## CuTiO$_{3}$ (copper titanate) [P-1]
r2SCAN+U results
mean atomic volume: 10.5 Å^3/atom

## Hf2Si2AsTe [Pmma]
r²SCAN results
mean atomic volume: 19.1 Å^3/atom

## BaAu2GeS4 [I222]
r²SCAN results
mean atomic volume: 25.4 Å^3/atom

## Sr$_{16}$Sn$_{7}$PoO$_{32}$ [P2/m]
r²SCAN results
mean atomic volume: 15.2 Å^3/atom

## TlAlS$_{2}$ [C2/c]
r²SCAN results
mean atomic volume: 25.1 Å^3/atom

## Hf6Pb3C4 [P63/mmc]
r²SCAN results
mean atomic volume: 17.7 Å^3/atom

## YCoWO$_{6}$ [Pna2$_{1}$]
r²SCAN results
mean atomic volume: 11.0 Å^3/atom

## Nb2O5 [C2]
r²SCAN results
mean atomic volume: 14.1 Å^3/atom
observed: Nb2O5 (C2/c): volume = 11.91 Å³/atom (diffraction)